potassium fluoride (KF) (space group Fm3̄m), +1.6% (001) biaxial strain by LDA → cell volume per atom 17.6 Å³/atom; vs measured: unstrained KF (Fm-3m): volume = 19.11 Å³/atom (diffraction)
LiNaS₂ (space group P6₃/mmc) by GGA-PBEsol (remark: doubtful) → average electron effective mass 0.91 m0
Nb₂S₂SeTe (space group P3m1) by GGA-PBE (remark: doubtful: it includes the strain energy of another functional's geometry) → E_form -0.84 eV atom⁻¹
InAl2P2N (space group P3m1) by PET-MAD-S 1.6 (machine-learned potential) (remark: doubtful: the cell is unstable against strain in DFT) → K0 92 GPa
titanium tribromide (TiBr₃), 2D form by r²SCAN → electron affinity χ 4.92 eV
Ba2ZrSnO6 (space group P4/mmm), -2% uniaxial strain along [110] by MACE-MPA-0 (machine-learned potential) → strain energy per atom 4.449 meV per atom, longitudinal stress in uniaxial tension (+) or compression (−) -4.882 GPa
ilmenite-type zinc metagermanate (space group R3̄), P = 4.5 GPa by rigid-ion Morse (force field) → cell volume per atom 9.5 Å³/atom
Ag₅Li₃O₄ (space group C2/m) by GGA-PBEsol → minimum optical phonon frequency ω_min at the Γ point (imaginary modes negative) -189.2 cm^-1
CdSSeZn (space group P3m1), +1.5% (112̄0) biaxial strain by MACE-MPA-0 (machine-learned potential) → strain energy per atom 3.121 meV per atom, mean in-plane stress σ∥ (positive = tensile) 1.325 GPa
CSiSnTi (space group Pmm2) by LDA → total magnetic moment per atom 0.00 μB/atom
cubic perovskite strontium hafnate by AM05 (remark: without LO-TO splitting) → highest Γ-point phonon frequency 592 cm^-1
AlAsInP (space group P3m1) by GFN1-xTB (tight binding) (remark: without LO-TO splitting) → highest Γ-point phonon frequency 409 cm^-1
cotunnite (lead chloride), +1.5% (010) biaxial strain by GGA-PBE → cell volume per atom 28.7 Å³/atom; vs measured: unstrained PbCl2 (Pnma): volume = 25.91 Å³/atom (diffraction)
MgZn (space group P6₃/mmc), +2% (0001) biaxial strain by r²SCAN → calculated VBM–CBM gap 0.00 eV; vs measured: unstrained MgZn (phase not stated): band gap = 0 eV (metallic, no gap)
bismuth arsenate (BiAsO₄) (space group Cmmm) by SevenNet-l3i5 (machine-learned potential) → K0 150 GPa
AlHf₂O₇Sc (space group C2) by RPBE → calculated VBM–CBM gap 4.17 eV
CrSSe (space group P3m1), +1% (0001) biaxial strain by GGA-PBEsol → total magnetic moment per atom 0.72 μB/atom
NaIO2F2 (space group Cmcm), +2.4% biaxial strain in the (010) plane by HSE06@PBE → calculated VBM–CBM gap 5.87 eV
Al₂As₂InP (space group Imm2), -1.2% (010) biaxial strain by GFN1-xTB (tight binding) → strain energy per atom 2.149 meV per atom, mean in-plane stress σ∥ (positive = tensile) -1.260 GPa
HfN₂W (space group P6̄m2), biaxially strained by +2.4% in the (0001) plane, cell otherwise fixed by GGA-PBE → mean density of states in a window of roughly ±0.2 eV centred on EF 0.334 states/eV per atom, mean Fermi velocity ⟨vF⟩ 2.659 10⁵ m/s, strain energy per atom 26.56 meV per atom, mean in-plane stress σ∥ (positive = tensile) 15.54 GPa
MoSi₂Ti (space group Pmm2) by r²SCAN → mean density of states in a window of roughly ±0.2 eV centred on EF 0.426 states/eV per atom, mean Fermi velocity ⟨vF⟩ 5.633 10⁵ m/s
MnO₆Sr₂Zr (space group P4/mmm) by AM05 (remark: not the ground state; doubtful) → mean density of states in a window of roughly ±0.2 eV centred on EF 0.205 states/eV per atom, DOS spin polarization near EF 96.68 %
Cu₂PbS₅Sn (space group P3m1), P = 2 GPa by rev-vdW-DF2 → relative volume change -3.530 %
AlB2-type YB2 (space group P6/mmm) by MACE-MPA-0 (machine-learned potential) → minimum optical phonon frequency ω_min at the Γ point (imaginary modes negative) 324.0 cm^-1
rock-salt indium nitride (space group Fm3̄m), +1.6% (001) biaxial strain by MACE-MPA-0 (machine-learned potential) → strain energy per atom 5.529 meV per atom, mean in-plane stress σ∥ (positive = tensile) 4.111 GPa
8H-SiC (space group P63mc) by r²SCAN → cell volume per atom 10.3 Å³/atom; vs measured: volume = 10.34 Å³/atom (8-layer polytype, diffraction)
AsIMg₂ (space group P3m1), -0.75% (101̄0) biaxial strain by GGA-PBEsol → cell volume per atom 26.1 Å³/atom
AlIn₂N₄Sc (space group C2/m) by MACE-MPA-0 (machine-learned potential) (remark: without LO-TO splitting) → highest Γ-point phonon frequency 565 cm^-1
TaVS5 (space group I4mm) by GGA-PBE → cell volume per atom 32.0 Å³/atom
AlBN₂ (space group R3m) by vdW-DF-C09 → calculated smallest valence-to-conduction band gap at the same k-point 3.905 eV
Cr₈HoSi₂Sm (space group P6/mmm) by GGA-PBE → unit-cell parameter a 5.176 Å, c-axis lattice parameter 7.772 Å
S₄SnW (space group Cmmm), P = 3 GPa by GGA-PBEsol → cell volume per atom 20.2 Å³/atom